Simulation summary

| compound | symmetry | measured | theory | result |
|---|---|---|---|---|
| zirconium triiodide | Pmmn | a = 6.679, b = 12.594, c = 7.292 Å (293 K, diffraction, on the paper's own axes) | PBE | unit-cell parameter a 6.681 Å; cell parameter along the b axis 14.124 Å; c 8.194 Å |
| cubic mercuric fluoride | - | a = 5.551 Å (fluorite or antifluorite) | MS2 | unit-cell parameter a 5.550 Å |